Simulation summary

NiBa4 [Fdd2, no. 43] by r²SCAN => E_form 0.02 eV atom⁻¹
WMoSi4C6 [P3m1] by HSE (remark: doubtful: it includes the strain energy of another functional's geometry) => E_form 0.14 eV atom⁻¹
IrGe [Pnma] by rMS-RPBEl (remark: doubtful: it includes the strain energy of another functional's geometry) => E_form -0.33 eV atom⁻¹ [experiment: formation enthalpy = -66.21 kJ/mol, or -0.3431 eV/atom (direct synthesis calorimetry)]
Nb3AlN [Cmcm] by SCAN+rVV10 (remark: doubtful: it includes the strain energy of another functional's geometry) => E_form -0.79 eV atom⁻¹
Hg4S2SeTe [P-4m2] by PET-OMAD-S (machine-learned potential) => E_form -0.16 eV atom⁻¹
zinc hexafluorozirconate [P-31c, no. 163] by r²SCAN => E_form -3.49 eV atom⁻¹
Sn4AlIn3 [Cmmm, no. 65] by r²SCAN => E_form 0.17 eV atom⁻¹
Bi3Mg4Rb [P4/mmm, no. 123] by LDA => E_form -0.39 eV atom⁻¹
VMo3B4 [Cmc21], Cmc21 order with 50% unlike pairs by PET-OMAD-S (machine-learned potential) => E_form -0.64 eV atom⁻¹
RhV3Hf2 [R-3m, no. 166] by vdW-DF2 (remark: doubtful: it includes the strain energy of another functional's geometry) => E_form -0.28 eV atom⁻¹
Pt2S2SeTe [P21/m] by BEEF-vdW (remark: doubtful: it includes the strain energy of another functional's geometry) => E_form -0.28 eV atom⁻¹
LuAgRb2F6 [Fm-3m, no. 225] by SCAN+rVV10 => E_form -3.18 eV atom⁻¹
Al4GaAs5 [I-4m2, no. 119] by HSE => E_form -0.61 eV atom⁻¹
HgKH3 [Pm-3m, no. 221] by LDA+SOC (remark: doubtful: it includes the strain energy of another functional's geometry) => E_form -0.13 eV atom⁻¹
AlCu3Ni3Rh [R3m, no. 160] by rev-vdW-DF2 (remark: doubtful: it includes the strain energy of another functional's geometry) => E_form -0.09 eV atom⁻¹
SnZnTi [P63/mmc, no. 194] by LDA (remark: doubtful) => E_form -0.16 eV atom⁻¹
CrCoCsO4 [Pmmn, no. 59] by PBE+U => E_form -1.77 eV atom⁻¹
FeCoNi [Pnma] by GGA-PBEsol => E_form 0.01 eV atom⁻¹
CoAgPtNiAl4 [Pmmm] by r²SCAN (remark: doubtful: it includes the strain energy of another functional's geometry) => E_form -0.55 eV atom⁻¹
BiZn2Cs2P [P-6m2, no. 187] by GGA-PBEsol => E_form -0.25 eV atom⁻¹
PbSr2Ba2GeS8 [Pm, no. 6] by GGA-PBEsol => E_form -1.36 eV atom⁻¹
GaFeO4 [P21/c, no. 14] by r²SCAN (remark: not the ground state) => E_form -1.49 eV atom⁻¹
SnMgCs2P2 [P-4m2, no. 115] by PET-OMat-S (machine-learned potential) => E_form -0.37 eV atom⁻¹
CuGeP2 [I-42d, no. 122] by SevenNet-l3i5 (machine-learned potential) => E_form -0.07 eV atom⁻¹